* Ga4Al3Sb7 (R3m): PBEsol lowest zone-centre optic mode frequency (negative when imaginary) 26.63 cm^-1, orientation-averaged phonon thermal conductivity at 300 K 23.81 W m-1 K-1, κph(300 K) perpendicular to the c axis 25.87 W m-1 K-1, c-axis component of the lattice thermal conductivity tensor at 300 K 19.69 W m-1 K-1, average lattice thermal conductivity of the isotopically pure crystal at 300 K 24.24 W m-1 K-1
* MgLiVO4 (Cmcm, #63), at 5 GPa: M08-HX theoretical bandgap energy 8.7 eV; vs lab value: MgLiVO4 (Cmcm) at ambient pressure: band gap 3.43 eV (powder, UV-Vis diffuse reflectance)